When TiF3 (R-3c) is measured, the formation enthalpy is -343.1 kcal/mol (298 K). PET-OMATPES (a learned potential that was trained on r2SCAN), at its own relaxed structure and not DFT's gives rhombohedral TiF3 (remark: in space group Pm-3m) a formation energy per atom of -3.62 eV/atom.

As measured, GdRu2 (P63/mmc) has a formation enthalpy of -65.1 kJ/mol, or -0.2249 eV/atom (powder, direct synthesis calorimetry). PBE predicts that C14 GdRu2 has a formation energy per atom of -0.25 eV/atom.

revPBE gives B2 ZrIr a formation energy per atom of -0.78 eV/atom.

In experiments on MgB2 (P6/mmm), the formation enthalpy is -55.66 kJ/mol (calorimetry). vdW-DF-cx gives AlB2-type MgB2 a formation energy per atom of -0.16 eV/atom.

Experimentally, PdAu3 (alloy, Fm-3m) has a formation enthalpy of -32 kJ/mol (298 K, direct reaction calorimetry). r2SCAN gives L12 PdAu3 (Pm-3m) a formation energy per atom of -0.08 eV/atom.

LDA gives Ce6Si4S17 (P-1) a formation energy per atom of -1.42 eV/atom.

PBE0 predicts that Heusler Rh2CuSn has a formation energy per atom of -0.57 eV/atom.

In the lab, ZnCO3 (R-3c) shows a formation enthalpy of -1.6848 eV/atom (298.15 K). vdW-DF3-opt2 predicts that smithsonite (ZnCO3) has a formation energy per atom of -1.56 eV/atom.

HSEsol gives Rh2Si (Pnma) a formation energy per atom of -0.96 eV/atom.

Experimentally, Pd2In3 (P-3m1) has a formation enthalpy of -276.2 kJ/mol (powder, 320 K, liquid-tin solution calorimetry). BEEF-vdW predicts that Pd2In3 (P-3m1) has a formation energy per atom of -0.43 eV/atom.

Measurements on ZrCl4 (P2/c) find a formation enthalpy of -980.5 kJ/mol, or -2.032 eV/atom (single crystal, 298 K). optB86b-vdW predicts that ZrCl4 (P2/c) has a formation energy per atom of -2.02 eV/atom.

r2SCAN+D4 predicts that Na2In2GeS6 (Cc) has a formation energy per atom of -0.93 eV/atom.